* monoclinic Cd3Zn2Se3Te2 in Cm, No. 8: r²SCAN lattice constant a 22.55 Å, lattice constant b 4.316 Å, lattice constant c 6.097 Å, density 5.573 g/cm³, mean distance to the nearest neighbour 2.573 Å, β of the conventional cell 105.4 °
* orthorhombic ordered Sc0.5In0.5N in Pmmn, No. 59, at 2 GPa: r²SCAN lattice constant a 3.250 Å, lattice constant b 4.581 Å, lattice constant c 6.426 Å, density 6.518 g/cm³, mean distance to the nearest neighbour 2.251 Å, shortest distance from N to its first shell of neighbours 2.220 Å
* rhombohedral AgTaCl6 in R-3, No. 148, at 1.5 GPa: HSE lattice constant a 6.268 Å, lattice constant c 17.30 Å, density 4.245 g/cm³, mean distance to the nearest neighbour 2.397 Å, shortest distance from Cl to its first shell of neighbours 2.348 Å, longest distance from Cl to its first shell of neighbours 2.348 Å
* BaNiSn3 in I4mm, -2% biaxial strain in the (001) plane: r²SCAN lattice constant a 4.733 Å, lattice constant c 11.14 Å, density 7.346 g/cm³, mean distance to the nearest neighbour 2.747 Å, shortest distance from Ni to its first shell of neighbours 2.553 Å, longest distance from Ni to its first shell of neighbours 2.589 Å; vs experimental value: unstrained BaNiSn3 (I4mm): a = 4.82 Å (single crystal, single-crystal X-ray diffraction)
* tetragonal PtNi2Al3 in P4/mmm, No. 123: r²SCAN lattice constant a 2.935 Å, lattice constant c 8.811 Å, density 8.610 g/cm³, mean distance to the nearest neighbour 2.515 Å
* tetragonal Li5PS in P4/mmm, No. 123: r²SCAN lattice constant a 4.054 Å, lattice constant c 5.965 Å, density 1.656 g/cm³, mean distance to the nearest neighbour 2.488 Å
* TeO3 in R-3c, -2% biaxial strain in the (0001) plane: r²SCAN lattice constant a 4.837 Å, lattice constant c 13.22 Å, density 6.529 g/cm³, mean distance to the nearest neighbour 1.911 Å, shortest distance from Te to its first shell of neighbours 1.911 Å, longest distance from Te to its first shell of neighbours 1.911 Å; vs experimental value: unstrained TeO3 (R-3c): a = 4.908, c = 13.061 Å (diffraction), density 5.07 g/cm³
* orthorhombic K3F2Br in Immm, No. 71, +3% uniaxial strain along [100]: r²SCAN lattice constant a 4.440 Å, lattice constant b 5.209 Å, lattice constant c 13.26 Å, density 2.547 g/cm³, mean distance to the nearest neighbour 2.707 Å, shortest distance from Br to its first shell of neighbours 3.422 Å
* orthorhombic Ge5Si2C in Cmm2, No. 35: r²SCAN lattice constant a 7.495 Å, lattice constant b 7.560 Å, lattice constant c 5.322 Å, density 4.750 g/cm³, mean distance to the nearest neighbour 2.177 Å
* InAu2AsS4 in P1, at 6 GPa: GGA-PBEsol lattice constant a 6.291 Å, lattice constant c 6.039 Å, density 7.710 g/cm³, mean distance to the nearest neighbour 2.330 Å, shortest distance from As to its first shell of neighbours 2.268 Å, longest distance from As to its first shell of neighbours 2.313 Å
* Hg2ZnSe2Te in I-4m2: r²SCAN lattice constant a 4.325 Å, lattice constant c 18.54 Å, density 7.201 g/cm³, mean distance to the nearest neighbour 2.614 Å, mean distance from Zn to its 4 nearest neighbours 2.503 Å
* rhombohedral Au8SF6 in R-3, No. 148: r²SCAN lattice constant a 9.253 Å, density 11.74 g/cm³
* trigonal Mg3CdZn2O6 in P3m1, No. 156: r²SCAN lattice constant a 3.301 Å, lattice constant c 15.89 Å, density 4.563 g/cm³, mean distance to the nearest neighbour 1.985 Å
* monoclinic VMoNbS6 in Cm, No. 8, +1% biaxial strain in the (001) plane: r2SCAN+D3(BJ) lattice constant a 16.89 Å, lattice constant b 3.256 Å, lattice constant c 6.265 Å, density 4.372 g/cm³, mean distance to the nearest neighbour 2.380 Å, shortest distance from Nb to its first shell of neighbours 2.442 Å
* K4H2ClBr in P2/m, -3% biaxial strain in the (001) plane: HSE lattice constant a 7.283 Å, lattice constant b 4.202 Å, lattice constant c 7.675 Å, density 2.040 g/cm³, mean distance to the nearest neighbour 2.961 Å, shortest distance from K to its first shell of neighbours 2.884 Å
* monoclinic InGa3SbAs3 in Pm, No. 6: r²SCAN lattice constant a 6.858 Å, lattice constant b 4.149 Å, lattice constant c 7.196 Å, density 5.437 g/cm³, mean distance to the nearest neighbour 2.496 Å, β of the conventional cell 90.04 °